DFT results

Crystal, Space group, System, Theory, Volume [Å³ per atom], expt.
orthorhombic Nb5Cr, Cmmm, P = 10 GPa, HISS, 16.1, -
cubic ordered PdGe0.5Si0.5, Fm-3m, -, MACE-MPA-0 (machine-learned potential), 15.1, -
rhombohedral ordered Ta0.75Nb0.25Se2, R3m, -, rVV10, 22.9, -
hexagonal NaAuI2, P6_3/mmc, -, r²SCAN, 41.8, -
orthorhombic Ba2MgS3, Immm, -, GGA-PBEsol, 26.9, -
Zn2Sn2Bi3As, C2, -, GGA-PBEsol, 31.5, -
trigonal ordered Rb0.5K2.5P, P3m1, "biaxial ε∥ = -0.75%, (0001) plane", GGA-PBEsol, 34.5, -
hexagonal Sr2NiCuSb2, P-6m2, -, AM05, 25.1, -
tetragonal MgMnCo2, P4/mmm, "biaxial ε∥ = -1.5%, (001) plane", r²SCAN, 12.3, -
In2Al2As3Sb, R3m, +1% uniaxial strain along [1-100], HISS, 26.8, -
tetragonal ZrNiGe2, P4/nmm, -, GGA-PBEsol, 15.8, -
delafossite copper(I) aluminate, R-3m, -, PET-MAD-S 1.6 (machine-learned potential), 9.9, volume 10.04 Å³/atom (diffraction)
trigonal Hf6CNO, P312, -, rev-vdW-DF2, 15.4, -
CdHgS2, P3m1, -, MS2, 25.8, -
tetragonal Sc2B3N5, I-4m2, P = 2 GPa, GGA-PBEsol, 8.5, -
cubic Ti2WNi, Fm-3m, uniaxially strained by +1.5% along [001], EAM (force field), 15.8, -